Al3RhCa2 (P6_3/mmc, No. 194) by PBEsol -> volume 19 Å³ per atom
Mo4CoGaSe8 (F-43m) by PET-OMat-S (machine-learned potential) -> volume 20 Å³ per atom
Hf4NbC2N3 (Cm) by PET-MAD-S 1.6 (machine-learned potential) -> volume 12 Å³ per atom
anticotunnite lithium oxide by PET-OMAD-S (machine-learned potential) -> volume 8 Å³ per atom; vs experimental value: Li2O (Fm-3m): volume = 8.19 Å³/atom (diffraction)
CuIrBa2O6 (I4/m, No. 87) by PBEsol -> volume 13 Å³ per atom
ordered BePbP0.5As1.5 (C2, No. 5) by HSE06 -> volume 22 Å³ per atom
SnCs2Cl3Br (I4mm, No. 107) by HSE06 -> volume 40 Å³ per atom
ordered In0.2Ga0.8P0.4As0.6 (I-4m2, No. 119) by PBEsol -> volume 23 Å³ per atom
Cu3Ag4AuAl (Cm) by HSE06 -> volume 16 Å³ per atom
ordered Pb2CdTe2.5Se0.5 (C2/m, No. 12) by HSE06 -> volume 32 Å³ per atom
Ra2AsI (R-3m) by PET-MAD-S 1.6 (machine-learned potential) -> volume 47 Å³ per atom
NpLi3NaO5 (Cm, No. 8) by PBEsol -> volume 11 Å³ per atom
Hf2ZrNi4Ge2Si2 (Imm2) by PBEsol -> volume 14 Å³ per atom
SnAlBa2As (P2_1/m, No. 11) by GAM -> volume 38 Å³ per atom
SnRbCl2I (P-1, No. 2) by HSE06 -> volume 39 Å³ per atom
In3Pt2 (P-3m1, No. 164) by MACE-MPA-0 (machine-learned potential) -> volume 21 Å³ per atom
ZnNi2ScY (Imm2, No. 44) by MACE-MPA-0 (machine-learned potential) -> volume 17 Å³ per atom
ordered PbS0.2Te0.4Se0.4 (Imm2, No. 44) by PBEsol -> volume 30 Å³ per atom
YAsS4 (P-1, No. 2) by rev-vdW-DF2 -> volume 24 Å³ per atom
BaCrO4 (I41/amd) by HSE06 -> volume 18 Å³ per atom; vs experimental value: BaCrO4 (Pnma): volume = 15.38 Å³/atom (diffraction)
ordered CdSnP1.5As0.5 (C2, No. 5) by r²SCAN -> volume 26 Å³ per atom
Li12TaBi3O16 (R3m) by PBEsol -> volume 10 Å³ per atom
Ir4Mn (I4/m, No. 87) by PBEsol (remark: not the ground state) -> volume 14 Å³ per atom
BaAuNiF6 (C2) by MACE-MPA-0 (machine-learned potential) -> volume 18 Å³ per atom
TiAgCuGa (F-43m) by r²SCAN -> volume 15 Å³ per atom
Ti2Nb3N5 (C2/m) by PBEsol -> volume 10 Å³ per atom
HoIn3 (Pm-3m) by BEEF-vdW -> volume 26 Å³ per atom; vs experimental value: volume = 23.86 Å³/atom (diffraction)
Hf3Zr3FeSn2 (P-62m) by r²SCAN+rVV10 -> volume 21 Å³ per atom
MoTa5 (Cmmm, No. 65) by SevenNet-0 (machine-learned potential) -> volume 18 Å³ per atom
La2Ti2O7 (lanthanum dititanate) (C2/m, No. 12) by r²SCAN+rVV10 -> volume 16 Å³ per atom; vs experimental value: La2Ti2O7 (P21): volume = 12.65 Å³/atom (diffraction)
Ga2Al4Zn2Fe (Amm2, No. 38) by PBEsol -> volume 15 Å³ per atom
Rh2KP2 (I4/mmm, No. 139) by WC -> volume 19 Å³ per atom; vs experimental value: volume = 19.59 Å³/atom (diffraction)